Calculated properties

Formula, Symmetry, Functional, Remark, Mean atomic volume [Å3/atom], experiment
HgB2C8N8, P-3m1, HSE06+D3, -, 17, -
Hf4Ag3PdCu4, I4mm, r²SCAN, -, 16, -
Y2Cu2Ga, Cmmm, PET-OMat-S (machine-learned potential), -, 20, -
Al4Co, C2/m, r²SCAN, -, 15, -
CsAg3Se2, C2/m, r²SCAN, -, 26, volume 26.02 Å³/atom (diffraction)
Cu3Si, Pm-3m, PET-MAD-S 1.6 (machine-learned potential), -, 12, -
ScPoBr, Pmmn, r²SCAN+D3(BJ)-ATM, -, 32, -
WPt2, Cmcm, r²SCAN+SOC, -, 15, -
Zr6AuAg, I4/mmm, PET-OMat-S (machine-learned potential), -, 22, -
Zr5In, Cmmm, GGA-PBEsol, -, 22, -
Fe3PdPtNi2, P-1, MACE-MPA-0 (machine-learned potential), -, 13, -
Fe2Co3PtNi2, Cmmm, PET-OMat-S (machine-learned potential), -, 12, -
Zr3TaSi2, Fmm2, PET-MAD-S 1.6 (machine-learned potential), -, 18, -
ZrTi2Ni4Ge4, Imm2, GGA-PBEsol, -, 14, -
ZrTiAg8, C2/m, GGA-PBEsol, doubtful: it relaxed to a cell whose proportions differ from the given one's by over 8%, 17, -
Nb2Mo2Co3, P3m1, SOGGA, -, 13, -
Cu2HgGeTeS3, Cm, GGA-PBEsol, -, 22, -
Sc6As3Sb2Bi, C2/m, GGA-PBEsol, -, 22, -
LaNiCuAl2, P4/nmm, SevenNet-0 (machine-learned potential), -, 18, -
AcSbOSe2, P4/nmm, SevenNet-l3i5+D3(BJ) (machine-learned potential), -, 23, -
LaNi2GeSb, P4/nmm, r²SCAN, -, 19, -
Ti3Nb3Pt2, R32, GGA-PBEsol, -, 16, -
V4N3, Fmmm, PET-OMat-S (machine-learned potential), -, 10, -
beta-NaS, -, DFT-LDA, -, 21, NaS (R-3m): volume 26.23 Å³/atom (diffraction)
L12 Fe3Ga, Pm-3m, r²SCAN, -, 12, volume 12.67 Å³/atom (diffraction)
Sc2InN, Cmcm, r²SCAN, -, 17, -
Ba2Pb2TaNb3O12, I4mm, r²SCAN, -, 14, -
RbKNaLiTe2, Pmm2, HSE, -, 34, -
CdZnHg2STe3, Amm2, GGA-PBEsol, -, 30, -
Sr4Ca4Mg3Ag, P1, GGA-PBEsol, -, 38, -
SrIrBN, P4/nmm, r²SCAN, -, 14, -
Ni2AgSn4, C2/m, GGA-PBEsol, -, 19, -